formula & symmetry & system & experiment & theory & net moment [μB per atom] \\
\hline
Rb$_{2}$MnFeF$_{6}$ & P4/mmm & - & - & PBE+U & 0.00 \\
Fe$_{2}$CoNi & Cm & - & - & GGA-PBEsol & 1.85 \\
SrFeO$_{2}$ & P4/mmm & ε$_{biax}$ = +0.8% in the (001) plane & - & GGA-PBE & 0.75 \\
VAsF & Cmmm & - & - & GGA-PBEsol & 0.00 \\
Cr2SbTe & P-6m2 & -2.4% biaxial strain in the (0001) plane & - & GGA-PBEsol & 1.51 \\
calcite-type manganese carbonate & - & ε$_{biax}$ = -1.5% in the (10$\bar{1}$0) plane & - & PBEsol+U & 0.00 \\
EuPbSeTe & R3m & +1.5% biaxial strain in the (0001) plane & - & r2SCAN+rVV10 & 1.75 \\
Y2ZrNi4Si6 & I4/mmm & - & - & GGA-PBE & 0.00 \\
CsKFe4As4 & Cmmm & - & - & RPBE & 0.33 \\
GdV$_{6}$Pb$_{2}$Sn$_{4}$ & P6/mmm & - & - & PBE+U & 0.53 \\
CoAg3 & P-6m2 & - & - & rSCAN & 0.48 \\
spinel zinc thiochromite & Fd$\bar{3}$m & uniaxial strain ∥ [001]: -1.5% & unstrained ZnCr2S4 (Fd-3m): saturation moment per atom 0.8571 μB (single crystal, in a saturating field, 1.5 K, pulsed-field magnetisation) & GGA-PBEsol & 0.85 \\
ReSSe & P3m1 & lattice parameters set to WSSe values & - & GGA-PBEsol & 0.02 \\
Fe$_{3}$NiN & Pm$\bar{3}$m & - & saturation moment per atom 1.43 μB (powder) & r2SCAN meta-GGA & 1.79 \\
lithium manganese arsenate & I$\bar{4}$ & uniaxial strain ∥ [001]: -1.6% & - & GGA-PBE & 0.71 \\
VPtSi & F$\bar{4}$3m & lattice parameters set to VNiSi values & - & GGA-PBEsol & 0.24 \\